Simulation summary

PET-MAD-S 1.6 (machine-learned potential) predicts that cupric sulfide (CuS) (F-43m, cubic) has a shear modulus (Hill average) of 22.97 GPa, a Young's modulus (Hill average) of 63.69 GPa, an elastic constant C11 of 112.8 GPa, an elastic constant C12 of 84.10 GPa, an elastic constant C44 of 31.52 GPa and a Poisson's ratio (Hill average) of 0.387.

r2SCAN predicts that Hf4AlN3 (P63/mmc, hexagonal) ((0001)-plane biaxial strain: +1%) has a density of states within about 0.4 eV of the Fermi level of 0.233 states/eV per atom.

Experimentally, MnPtSn (F-43m) has a volume of 20.47 Å³/atom (diffraction). rev-vdW-DF2 predicts that MnPtSn (P42/mmc, tetragonal) has a volume of 20.1 Å³ per atom.

PBE gives SnGeSi2O8 (Pm) (at 2.5 GPa) a hole mass (harmonic mean over directions) of 1.447 m_e.

In experiments on PbTe (Fm-3m), a = 6.45 Å (cubic NaCl type, 300 K) and the density is 8.16 g/cm³ (given as specific gravity). PBE gives rock-salt PbTe (Fm-3m) a lattice constant a of 6.569 Å, a density of 7.846 g/cm³ and a mean distance to the nearest neighbour of 3.284 Å.

Experiment gives Sb (A7, R-3m) a Young's modulus of 78.5 GPa. Experiment gives Sb (trigonal, R-3m) a shear modulus of 20 GPa. PBE+D3(BJ) predicts that simple cubic antimony has a density of states at the Fermi level of 0.463 states/eV per atom, a mean Fermi velocity of 16.29 10⁵ m/s, a shear modulus (Hill average) of 25.38 GPa, a Young's modulus (Hill average) of 67.38 GPa, an elastic constant C11 of 164.2 GPa and an elastic constant C12 of 15.43 GPa.

SevenNet-l3i5 (machine-learned potential) gives CoPtPdZn (Pmm2, orthorhombic) a shear modulus (Hill average) of 38.31 GPa, a Young's modulus (Hill average) of 105.2 GPa, a Poisson's ratio (Hill average) of 0.373, a longitudinal speed of sound in a polycrystal of 3.908 km/s, a transverse speed of sound in a polycrystal of 1.758 km/s and an elastic Debye temperature of 243.4 K.

r2SCAN gives HfVO4 (Cmmm) (+3% biaxial strain in the (001) plane) a largest spin moment on one atom of 1.034 μB.

MACE-MPA-0 (machine-learned potential) predicts that MnAl2Te4 (I-42m, tetragonal) (strained +3.6% in shear between [001] and [100]) has an energy relative to the unstrained cell of 2.515 meV/atom and a shear stress of 0.692 GPa.

PBE+D3(BJ) gives SbGa3PAs3 (Pm) a density of states within about 0.2 eV of the Fermi level of 0.158 states/eV per atom.

PBEsol gives Cu3Ni (Pm-3m, cubic) a volume of 11.0 Å³ per atom.

r2SCAN predicts that a nanosheet of ordered W0.5Mo0.5Te2 (remark: doubtful: it includes the strain energy of another functional's geometry) has an energy of formation of -0.20 eV per atom.